crystal & space group & functional & cell volume per atom [Å^3/atom] & measured \\
\hline
Rb$_3$Mg$_2$ZnAs$_3$ & Cmme & HSE06+D3 & 25.8 & - \\
Bi$_2$Mg$_{16}$Cd$_7$Te$_{23}$ & P1 & HSEsol & 33.8 & - \\
magnesium cyanamide & R-3m & r²SCAN0 & 10.7 & - \\
Cu$_2$Ti$_5$O$_{11}$ & P-1 & r²SCAN & 12.7 & - \\
Mg$_5$Tc$_2$N$_8$ & Pc & r²SCAN & 13.4 & - \\
Ba3Ru2O6(O2)3 & C2/m & r²SCAN & 17.5 & - \\
Pb2Sn5O14 & P42/mnm & r²SCAN & 12.7 & - \\
TaW$_2$B$_2$ & P4/mbm & r²SCAN & 11.8 & - \\
Rb$_5$K$_2$Ag$_8$V$_5$O$_{20}$ & C2 & r²SCAN+rVV10 & 16.0 & - \\
BeZnAl2As2Te2 & P-421m & r²SCAN & 24.2 & - \\
In$_4$Sb$_2$S$_9$ & P-3c1 & r²SCAN & 23.5 & - \\
Ba2TaSbO6 & R3 & r²SCAN & 16.2 & - \\
Y7MoSi8O28 & P1 & HSEsol & 12.4 & - \\
Sc$_4$TaC$_4$I & P6$_3$/mmc & r²SCAN & 14.6 & - \\
Be3AlAsTe3 & P3m1 & r²SCAN+rVV10 & 22.6 & - \\
Sr3GaN3 & P21/c & r²SCAN+rVV10 & 17.1 & Sr3GaN3 (P63/m): volume = 19.25 Å³/atom (235 K, diffraction) \\
garnet-type La$_3$Lu$_2$Ga$_3$O$_{12}$ & - & r²SCAN & 13.9 & - \\
alpha-PbO & P4/nmm & optB86b-vdW & 20.3 & volume = 19.84 Å³/atom (diffraction) \\
Ag$_2$ZnSiSe$_4$ & I-4 & r²SCAN & 24.1 & - \\
MgMoO4 & P-1 & r²SCAN & 13.1 & MgMoO4 (C2/m): volume = 13.23 Å³/atom (293 K, diffraction) \\
Ta$_2$ReGe & P4/nmm & r²SCAN & 16.3 & - \\
HgBe$_4$Te$_5$ & I-4m2 & r²SCAN+rVV10 & 24.6 & - \\
La$_2$Y$_7$HgN$_9$ & P4/mmm & r²SCAN & 16.5 & - \\
NbMo$_5$Si$_2$ & P-4m2 & r²SCAN & 14.9 & - \\
Ba$_2$La$_{12}$PdTe$_{13}$ & R-3 & r²SCAN+rVV10 & 34.5 & - \\
BaZr$_2$Ru$_3$ & P4/mmm & GGA-PBEsol & 19.0 & - \\
niobium pentoxide & I4mm & r²SCAN & 14.2 & Nb2O5 (C2/c): volume = 11.91 Å³/atom (diffraction) \\
Sc$_2$GaTe & Cmcm & r²SCAN & 22.6 & - \\
Ni37Os2O40 & P1 & r²SCAN+U & 9.3 & - \\
KBa$_2$HfTaO$_7$ & P4/mmm & r²SCAN & 15.3 & - \\
SrYScO$_4$ & Pnma & r²SCAN & 13.4 & - \\
C14 ZrAl2 & P63/mmc & OFR2 & 17.4 & - \\